First-principles data

- ordered Ga0.625Al0.375Se [P3m1]: PET-OMat-S+D3(BJ) (machine-learned potential) second-order elastic constant C44 8.31 GPa, ν (Hill average) 0.248
- B3 aluminium antimonide: PBEsol average volume per atom 29 Å³ per atom [observed: volume 28.86 Å³/atom (diffraction)]
- GeSi2 [P3m1], +1% [0001] uniaxial strain: LDA me* 0.26 m₀
- scandium monosulphide [Fm-3m], in the SmS lattice: PBEsol avg. NN distance rNN 2.844 Å, mean distance d_avg of the 6 nearest atoms from the Sc site 2.844 Å
- ScInN2 [P4/mmm], -1% uniaxial strain along [001]: r2SCAN average volume per atom 12 Å³ per atom
- TiSi3O8 [Pmm2]: PBE formation energy -2.6 eV atom⁻¹
- ScN [Fm-3m]: LDA (remark: without LO-TO splitting) highest-frequency Γ mode without LO–TO splitting 317 cm-1 [observed: ScN (Fm-3m): highest zone-centre phonon 340.7 cm⁻¹ (film, spectroscopic ellipsometry)]
- Ga3AlO6 [Cm], +1% biaxial strain in the (001) plane: PBE computed electronic band gap 2.3 eV [observed: Al0.5Ga1.5O3 (alloy, monoclinic beta, C2/m): band gap 5.15 eV (film, XPS energy loss onset)]
- ZrCrN2 [P4/mmm]: PBE D(E) averaged from about 0.2 eV below to about 0.2 eV above EF 0.359 states/eV per atom, mean magnitude of the group velocity on the Fermi surface 5.593 10⁵ m/s, spin polarization near the Fermi level 33.05 %, maximum spin magnetic moment on a single atom 3.094 μ_B
- Hf3TiN2 [Amm2], +1.2% uniaxial strain along [001]: PBEsol average volume per atom 14 Å³ per atom
- Ge5Sn [R32]: PBE D(E) averaged from about 0.2 eV below to about 0.2 eV above EF 0.470 states/eV per atom
- PbCdO2 [P4/nmm]: WC me* 0.49 m₀
- rock-salt rubidium bromide [Fm-3m]: HSE06@PBE computed electronic band gap 5.4 eV [observed: band gap 7.4 eV (rocksalt)]
- ordered W0.5Mo0.5O3 [Imma], biaxially strained by +1% in the (100) plane: r2SCAN length of lattice vector a 7.477 Å, length of lattice vector b 7.562 Å, length of lattice vector c 8.120 Å, crystal density 5.437 g/cc, avg. NN distance rNN 1.815 Å, smallest first-neighbour distance of molybdenum 1.717 Å
- CoRuAl2 [P4/mmm], -3% [001] uniaxial strain: MACE-MPA-0 (machine-learned potential) energy difference ΔE with respect to the unstrained lattice 12.02 meV/atom, σ_uniaxial (tensile > 0) -10.66 GPa
- rock-salt cadmium monoxide: optB88-vdW formation energy -1.3 eV atom⁻¹ [observed: formation enthalpy -1.339 eV/atom (298 K, Kubaschewski thermochemical tables)]
- CuCoAl [Pmmm]: PBE D(E) averaged from about 0.2 eV below to about 0.2 eV above EF 0.588 states/eV per atom, mean magnitude of the group velocity on the Fermi surface 4.680 10⁵ m/s, VRH shear modulus G 60.19 GPa, modulus of elasticity (Hill average) 155.3 GPa, ν (Hill average) 0.290, polycrystalline longitudinal sound velocity 5.934 km s⁻¹
- KNaPt4Se3S3 [Cm], biaxially strained by +1.6% in the (001) plane: PBE me* 0.40 m₀
- wurtzite gallium monophosphide: PBE (remark: doubtful) mean high-frequency relative permittivity 10.33, polarization-averaged long-wavelength refractive index 3.214 [observed: GaP (F-43m): electronic permittivity 9.1 (optical dielectric constant), refractive index 3.31 (visible)]
- Mo [Im-3m]: AM05 average volume per atom 15 Å³ per atom [observed: volume 15.57 Å³/atom (diffraction)]
- MgCdS2 [P3m1], -0.5% uniaxial strain along [1-100]: PBE energy difference ΔE with respect to the unstrained lattice 0.124 meV/atom, σ_uniaxial (tensile > 0) -0.253 GPa
- rock-salt silver monochloride [Fm-3m], uniaxial ε_[001] = +3%, ε⊥ = 0: GFN1-xTB (tight binding) energy difference ΔE with respect to the unstrained lattice 5.681 meV/atom, σ_uniaxial (tensile > 0) 2.608 GPa
- beta-thorium diarsenide: PET-OMat-S (machine-learned potential) bulk modulus K 90 GPa
- Rb2PtC2 [P-3m1]: r2SCAN (remark: doubtful) direction-averaged hole mass mh (harmonic mean) 0.410 m₀
- scandium orthoaluminate [R-3]: WC (remark: doubtful: it includes the strain energy of another functional's geometry) formation energy -3.4 eV atom⁻¹
- ZrCoP [F-43m]: HSEsol computed lowest direct bandgap 2.803 eV
- CdMgGa4O8 [F-43m], biaxially strained by -2% in the (001) plane: PBE+D3 me* 0.25 m₀
- Zr3GeO8 [I-42m], biaxially strained by -0.8% in the (001) plane: HSE06@PBE computed lowest direct bandgap 6.254 eV
- FeCo3PtNi3 [P-4m2]: EAM (force field) second-order elastic constant C44 107.4 GPa
- AlBNAs [P-6m2], biaxially strained by +0.5% in the (0001) plane: LDA me* 0.24 m₀
- LiO8 [C2/m], -1% biaxial strain in the (001) plane: r2SCAN+D3(BJ) D(E) averaged from about 0.2 eV below to about 0.2 eV above EF 0.325 states/eV per atom
- BaTiIr6Si4 [P6/mmm]: PBEsol (remark: doubtful) total magnetic moment per atom 0.1 μ_B/atom